Crystal; Symmetry; Case; Functional; Remark; Result; expt.
germanium oxide (GeO2); #20; -; PBEsol; -; volume 16.3 Å³ per atom; GeO2 (P42/mnm): volume 9.26 Å³/atom (diffraction)
SnMgO2; Imma; +3% biaxial strain in the (001) plane; vdW-DF-C09; -; "energy relative to the unstrained cell 17.27 meV/atom; mean in-plane stress, positive in tension 5.597 GPa"; -
CrI3; -; sheet; PBE; -; largest spin moment on one atom 2.996 μB; -
cubic perovskite PbMoO3; #221; at 2 gigapascals; PET-OMAD-S (machine-learned potential); without LO-TO splitting; highest zone-center phonon frequency 578 cm⁻¹; -